formula & symmetry & case & method & theoretical band gap [eV] & experiment \\
\hline
In$_{7}$Te$_{10}$ & R32 & at p = 6 GPa & HSE & 1.52 & - \\
Mo$_{2}$WGa$_{3}$O$_{12}$ & C2/m & - & r²SCAN & 0.00 & - \\
GeSiC & I-4m2 & -1.5% (001) biaxial strain & HSE & 0.00 & - \\
antifluorite Li$_{2}$Se & - & - & PBE0 & 4.52 & - \\
MgGeP$_{2}$ & P-4m2 & - & HSE & 1.06 & MgGeP2 (sphalerite, F-43m): band gap = 2.0 eV \\
BeCdHgSe$_{3}$ & P3m1 & - & WC & 0.20 & - \\
β-PbO$_{2}$ & - & [001], [110] shear strain component = +4.5% & TPSS & 0.00 & unstrained PbO2 (β, P42/mnm): optical gap = 1.7 eV \\
Si$_{5}$S$_{6}$ & C2/m & uniaxial [100] strain of -1.6% & AM05 & 0.00 & - \\
Au$_{7}$AgCuSn$_{3}$ & Imm2 & - & HSE & 0.00 & - \\
Ti2HfS4Se2 & Cm & - & LDA & 0.00 & - \\
SnSeO & P3$_{1}$ & -1% (0001) biaxial strain & HSE & 2.10 & - \\
InGa$_{4}$PAs$_{4}$ & R3m & at p = 4 GPa & evGW0@PBEsol & 1.30 & - \\
stibnite Sb2S3 & Pnma & +1.5% uniaxial strain along [001], other dimensions held & rev-vdW-DF2 & 1.24 & unstrained Sb2S3 (orthorhombic stibnite, Pnma): band gap = 1.7 eV (single crystal, optical absorption) \\
Ge$_{2}$N$_{2}$O & Cmc2$_{1}$ & uniaxial [010] strain of +1% & PBE0@PBE & 5.03 & - \\
Ti$_{4}$PtNiAl$_{6}$ & Imm2 & +0.5% (001) biaxial strain & HSE & 0.00 & - \\
HgGaBr$_{4}$ & P-1 & +1.5% (001) biaxial strain & PBEsol+D3(BJ) & 2.38 & - \\
SrCuPb & P6$_{3}$/mmc & - & vdW-DF-C09 & 0.00 & - \\
CoS & P6$_{3}$/mmc & - & GGA-PBEsol & 0.00 & - \\
C$_{7}$H$_{3}$F$_{2}$N & P2$_{1}$/m & - & PBEsol0 & 5.24 & - \\
HfSSe & C2/m & at p = 1.5 GPa & r2SCAN+rVV10 & 0.81 & - \\
stannite-type Cu$_{2}$HgGeS$_{4}$ & - & -3% (110) biaxial strain & HISS & 1.56 & unstrained Cu2HgGeS4 (high-temperature orthorhombic, Pmn21): band gap = 1.6 eV \\
C$_{14}$H$_{16}$N$_{2}$O$_{6}$ & P-1 & - & r2SCAN+D3(BJ) & 1.91 & - \\
Fe2PtMnNi4 & P4/mmm & - & r²SCAN & 0.00 & - \\
W3Au & Pm-3n & -0.8% uniaxial strain along [111] & HSE & 0.00 & - \\